orthorhombic K2MgTe2 in #72 / r²SCAN+SOC / calculated bandgap: 2.90 eV
hexagonal InFeO3 in P63/mmc, at 3 GPa / LDA (VWN) (remark: not the ground state) / calculated bandgap: 0.00 eV
orthorhombic SrZnO2 in #63, with the lattice vectors of BaZnO2 / B1WC / calculated bandgap: 2.89 eV [experiment: SrZnO2 (Pnma): band gap = 3.95 eV (nanostructure, optical absorption edge)]
full-Heusler Sr2AuBi / PBE0 / calculated bandgap: 1.15 eV